First-principles data

r²SCAN run on hexagonal ordered Ru2Si0.25Ge0.75 in No. 187, keeping the Co8SiGe3 lattice (remark: doubtful: the average over energy may be far from the value at the Fermi level itself, and can even change the other way) finished: DOS near EF (about ±0.4 eV) = 0.947 states/eV per atom
WC run on ZrTi2TaSi8 in Pmm2 finished: DOS near EF (about ±0.4 eV) = 0.369 states/eV per atom
LDA run on hexagonal Mo2WTaSe8 in No. 187, under biaxial strain of -1.5% in the (11-20) plane finished: DOS near EF (about ±0.4 eV) = 0.203 states/eV per atom
rev-vdW-DF2 run on trigonal Ge2Sc2Te5 in No. 164, 14% unlike-species pairs, P-3m1 ordering finished: DOS near EF (about ±0.4 eV) = 0.220 states/eV per atom, relative energy vs. the P-3m1 ordering with 29% heteroatomic pairs = -10.22 meV/atom
r²SCAN run on tetragonal AuAgTi6 in No. 139 finished: DOS near EF (about ±0.4 eV) = 1.249 states/eV per atom, spin polarization near EF = 11.64 %, maximum local spin moment = 0.620 Bohr magnetons
revPBE run on ZnMn2Te4 in Fd-3m finished: DOS near EF (about ±0.4 eV) = 0.448 states/eV per atom, spin polarization near EF = 53.08 %, maximum local spin moment = 3.827 Bohr magnetons
r²SCAN run on hexagonal Co6ZrSi6 in No. 191 finished: DOS near EF (about ±0.4 eV) = 0.535 states/eV per atom
GGA-PBEsol run on CoNb3S6 in P6322, +3% biaxial strain in the (0001) plane, other dimensions held finished: DOS near EF (about ±0.4 eV) = 0.537 states/eV per atom, total energy per atom referenced to zero strain = 24.12 meV/atom, direction-averaged in-plane stress σip (positive for tension) = 7.812 GPa
GGA-PBE run on orthorhombic Fe2CaS4 in No. 74, keeping the CaFe2Se4 lattice finished: DOS near EF (about ±0.4 eV) = 0.777 states/eV per atom, maximum local spin moment = 2.583 Bohr magnetons
GGA-PBEsol run on monoclinic ordered Ta0.5Nb0.5P in No. 6 finished: DOS near EF (about ±0.4 eV) = 0.459 states/eV per atom
SCAN run on monoclinic Hf3CN2 in No. 11, under biaxial strain of +2% in the (001) plane finished: DOS near EF (about ±0.4 eV) = 0.248 states/eV per atom
LAK run on rhombohedral Nb6MoN7 in No. 166 finished: DOS near EF (about ±0.4 eV) = 0.573 states/eV per atom
LDA run on orthorhombic Ni2Fe in No. 65 finished: DOS near EF (about ±0.4 eV) = 0.885 states/eV per atom, spin polarization near EF = -61.99 %, maximum local spin moment = 2.899 Bohr magnetons
r²SCAN run on orthorhombic In3AuNi2 in No. 66 finished: DOS near EF (about ±0.4 eV) = 0.421 states/eV per atom
r2SCAN+rVV10 run on W4GaS8 in F-43m (remark: doubtful: the average over energy may be far from the value at the Fermi level itself, and can even change the other way) finished: DOS near EF (about ±0.4 eV) = 0.374 states/eV per atom
PBE+D3(BJ) run on orthorhombic RbC8 (rubidium graphite) in No. 70, pressurized to 16 GPa (remark: doubtful) finished: DOS near EF (about ±0.4 eV) = 0.161 states/eV per atom
GGA-PBEsol run on HfTiSiGe in Pmma finished: DOS near EF (about ±0.4 eV) = 0.587 states/eV per atom
GGA-PBEsol run on monoclinic VNaO2 in No. 12, under biaxial strain of -1% in the (001) plane finished: DOS near EF (about ±0.4 eV) = 0.531 states/eV per atom, maximum local spin moment = 1.435 Bohr magnetons, total energy per atom referenced to zero strain = 1.884 meV/atom, direction-averaged in-plane stress σip (positive for tension) = -2.716 GPa [measured: unstrained VNaO2 (C2/m): ordered moment = 0.98 μB (powder, for V)]
GGA-PBEsol run on TaSnSi8C10 in R3m finished: DOS near EF (about ±0.4 eV) = 0.103 states/eV per atom
PBE+D3(BJ) run on TaW3Se5Te3 in Pm, +0.75% uniaxial strain along [100] (remark: doubtful) finished: DOS near EF (about ±0.4 eV) = 0.291 states/eV per atom
r²SCAN run on tetragonal VLi2Se2 in No. 115, 33% unlike-species pairs, P-4m2 ordering finished: DOS near EF (about ±0.4 eV) = 0.346 states/eV per atom, spin polarization near EF = 99.57 %, maximum local spin moment = 2.586 Bohr magnetons
PBE+D3(BJ) run on TaPt3S2Se6 in Pm, +2% biaxial strain in the (010) plane, other dimensions held finished: DOS near EF (about ±0.4 eV) = 0.246 states/eV per atom, total energy per atom referenced to zero strain = 5.974 meV/atom, direction-averaged in-plane stress σip (positive for tension) = 2.246 GPa
r²SCAN run on monoclinic ordered Ta0.25Nb0.75WMo in No. 8, under uniaxial strain of -1.5% in the [100] direction (remark: doubtful: the k-mesh, or the interpolation on it, may be too coarse) finished: DOS near EF (about ±0.4 eV) = 0.525 states/eV per atom
RPBE run on NbTi3O8 in P2/m (remark: doubtful) finished: DOS near EF (about ±0.4 eV) = 0.343 states/eV per atom
GGA-PBEsol run on orthorhombic MoSnS4 in No. 74, pressurized to 1.5 GPa finished: DOS near EF (about ±0.4 eV) = 0.488 states/eV per atom
r2SCAN+rVV10 run on trigonal ordered TaW1.5Mo0.5N3 in No. 156, (11-20) biaxial strain, ε∥ = +3%, ε⊥ = 0 finished: DOS near EF (about ±0.4 eV) = 0.641 states/eV per atom
GGA-PBE run on rhombohedral PbSiGe2 in No. 160 finished: DOS near EF (about ±0.4 eV) = 0.167 states/eV per atom, E − E(P-4m2 ordering) = 15.85 meV/atom
GGA-PBEsol run on monoclinic Pt6Si5 in No. 11, under uniaxial strain of -2% in the [010] direction finished: DOS near EF (about ±0.4 eV) = 0.158 states/eV per atom, total energy per atom referenced to zero strain = 2.638 meV/atom, tension-positive uniaxial stress = -2.800 GPa
GGA-PBE run on monoclinic Au3Li2Cl6 in No. 12, pressurized to 3 GPa (remark: doubtful) finished: DOS near EF (about ±0.4 eV) = 0.349 states/eV per atom
r²SCAN run on ScHf3Al12 in P4mm finished: DOS near EF (about ±0.4 eV) = 0.267 states/eV per atom
r²SCAN run on trigonal Nb2Ti4CN5 in No. 164 finished: DOS near EF (about ±0.4 eV) = 0.339 states/eV per atom
rVV10 run on monoclinic Ti5NbO12 in No. 12 (remark: doubtful: the average over energy may be far from the value at the Fermi level itself, and can even change the other way) finished: DOS near EF (about ±0.4 eV) = 0.277 states/eV per atom